DFT results

hexagonal CrSi2 (pressurized to 3 GPa) was studied in DFT (PBEsol), where its lowest optical phonon at the zone centre (negative if imaginary) equals 206.9 cm⁻¹. Pt4GeSi3 (Pm) was studied in PET-OMat-S (machine-learned potential), where its lowest optical phonon at the zone centre (negative if imaginary) equals -29.96 cm⁻¹. MgGeNBi (P3m1) was studied in DFT (r2SCAN), where its lowest optical phonon at the zone centre (negative if imaginary) equals 91.25 cm⁻¹. Fe6CoPt (R-3m) was studied in PET-OMat-S (machine-learned potential), where its lowest optical phonon at the zone centre (negative if imaginary) equals 113.5 cm⁻¹. wurtzite AlSb (P63mc) (+0.75% biaxial strain in the (0001) plane) was studied in DFT (LDA), where its lowest optical phonon at the zone centre (negative if imaginary) equals 44.81 cm⁻¹. Within PET-OMat-S (machine-learned potential), high quartz (SiO2) (+1% (0001) biaxial strain) is found to have a lowest optical phonon at the zone centre (negative if imaginary) of -37.48 cm⁻¹. NaSb (P4/mmm) was studied in DFT (PBEsol), where its lowest optical phonon at the zone centre (negative if imaginary) equals 114.1 cm⁻¹. SiGe2C (P-4m2) was studied in DFT (PBE), where its lowest optical phonon at the zone centre (negative if imaginary) equals 125.5 cm⁻¹. Na2TaNbO6 (R3) (+3% biaxial strain in the (0001) plane, other dimensions held) was studied in DFT (PBE), where its lowest optical phonon at the zone centre (negative if imaginary) equals 57.65 cm⁻¹. AlGa2InAs4 (P-4m2) (-2.4% uniaxial strain parallel to [100]) was studied in PET-OMAD-S+D3(BJ) (machine-learned potential), where its lowest optical phonon at the zone centre (negative if imaginary) equals 45.73 cm⁻¹. Within DFT (LDA), Au5HI4 (I4/mmm) is found to have a lowest optical phonon at the zone centre (negative if imaginary) of -597.6 cm⁻¹. InScN2 (Pna21) was studied in PET-OMAD-S (machine-learned potential), where its lowest optical phonon at the zone centre (negative if imaginary) equals 91.10 cm⁻¹. AlRuLa2O6 (P4/mmm) was studied in MACE-MPA-0 (machine-learned potential), where its lowest optical phonon at the zone centre (negative if imaginary) equals 18.21 cm⁻¹. Within DFT (r2SCAN), CuAu-ordered Ga2PAs (P-4m2) is found to have a lowest optical phonon at the zone centre (negative if imaginary) of 93.16 cm⁻¹. HfLi2O3 (C2/c) was studied in DFT (PBEsol), where its lowest optical phonon at the zone centre (negative if imaginary) equals 95.91 cm⁻¹, its mean electronic relative permittivity equals 3.994 and its long-wavelength refractive index (mean over directions) equals 1.998. Ge3Si3N8 (R3) was studied in PET-OMat-S (machine-learned potential), where its lowest optical phonon at the zone centre (negative if imaginary) equals 168.5 cm⁻¹. Within PET-OMat-S+D3(BJ) (machine-learned potential), GaIn3Se3S (P3m1) (pressurized to 4 GPa) is found to have a lowest optical phonon at the zone centre (negative if imaginary) of 29.03 cm⁻¹. Within GFN1-xTB (tight binding), GeSi2 (C2/m) is found to have a lowest optical phonon at the zone centre (negative if imaginary) of 86.48 cm⁻¹. Al2GaAsSb2 (Imm2) (pressurized to 4.5 GPa) was studied in DFT (PBEsol), where its lowest optical phonon at the zone centre (negative if imaginary) equals 50.81 cm⁻¹. hcp Ta was studied in SevenNet-l3i5 (machine-learned potential), where its lowest optical phonon at the zone centre (negative if imaginary) equals 49.93 cm⁻¹. Within DFT (PBEsol), InAlO3 (P63/mmc) is found to have a lowest optical phonon at the zone centre (negative if imaginary) of 91.03 cm⁻¹, a mean electronic relative permittivity of 3.954, a long-wavelength refractive index (mean over directions) of 1.988 and a birefringence (extraordinary less ordinary index) of -0.051. Within SevenNet-l3i5 (machine-learned potential), Ca2MgZn3O6 (R3) is found to have a lowest optical phonon at the zone centre (negative if imaginary) of 100.8 cm⁻¹. IrSn2 (Fm-3m) (at 2 GPa) was studied in PET-OMat-S (machine-learned potential), where its lowest optical phonon at the zone centre (negative if imaginary) equals 141.2 cm⁻¹. Within DFT (PBEsol), tetragonal perovskite TiPbO3 is found to have a lowest optical phonon at the zone centre (negative if imaginary) of 89.32 cm⁻¹, a mean electronic relative permittivity of 7.189, a long-wavelength refractive index (mean over directions) of 2.681 and a birefringence (extraordinary less ordinary index) of -0.110. Experiment gives it an electronic permittivity of 7 (300 K) and a refractive index of 2.668 (ceramic, at 633 nm, 300 K, ellipsometry).